DFT results

| formula | space group | method | remark | formation energy [eV/atom] | experimental value |
|---|---|---|---|---|---|
| Sr$_2$HfSnS$_6$ | P$\bar{3}$m1, No. 164 | MACE-MPA-0 (machine-learned potential) | - | -1.3 | - |
| Au2GaScSe4 | No. 164 | SevenNet-0 (machine-learned potential) | - | -0.7 | - |
| TaCrAl10 | P312 | PET-OMat-S (machine-learned potential) | - | -0.1 | - |
| rhombohedral AgBiSe2 | R-3m | DFT (PBE) | doubtful: it includes the strain energy of another functional's geometry | -0.2 | AgBiSe2 (P-3m1): formation enthalpy -94.1 kJ/mol (298 K, EMF) |
| Pt$_6$InSb | P4/mmm, No. 123 | PET-MAD-S 1.6 (machine-learned potential) | - | -0.3 | - |
| TaNbS$_5$ | P2/m, No. 10 | DFT (PBEsol) | - | -0.6 | - |
| orthorhombic NaO$_4$Cl | Cmcm, No. 63 | MACE-MPA-0 (machine-learned potential) | - | -0.8 | formation enthalpy -383.3 kJ/mol, or -0.6621 eV/atom (298.15 K, evaluated thermochemical table) |
| NaAg$_2$Br$_2$I | P3m1, No. 156 | DFT (PBE) | doubtful: it includes the strain energy of another functional's geometry | -0.8 | - |
| V2Ni21B6 | Fm-3m | DFT (PBE) | - | -0.3 | - |
| ordered Zr$_{0.25}$Ti$_{0.75}$O$_2$ | P3m1, No. 156 | DFT (PBE) | - | -3.1 | - |
| VSnAs2Cl2 | P2/m | r2SCAN meta-GGA | doubtful: it includes the strain energy of another functional's geometry | -0.6 | - |
| NbVMoSi$_6$ | P2, No. 3 | DFT (PBE) | - | -0.5 | - |